Calculated properties

| crystal | space group | system | theory | result | experiment |
|---|---|---|---|---|---|
| C18H10Cl2O2S2 | P-1, No. 2 | at 1 GPa | GW (G0W0@HSE06) | calculated direct gap E_g,dir 3.170 eV | C18H10Cl2O2S2 (P-1) at ambient pressure: optical gap 2.08 eV (295 K, optical spectroscopy) |
| SnNi2Co2Ge | Pmc2_1, No. 26 | - | DFT-PBEsol | enthalpy of formation -0.15 eV/atom | - |
| Li5NBr2 | Immm, No. 71 | - | DFT-PBEsol | calculated direct gap E_g,dir 2.365 eV | - |
| antipolar orthorhombic ZrO2 | - | (001) plane strained biaxially by -1.6% | rigid-ion Morse (force field) | mean atomic volume 11.1 A^3/atom | unstrained ZrO2 (P21/c): volume 11.72 Å³/atom (diffraction) |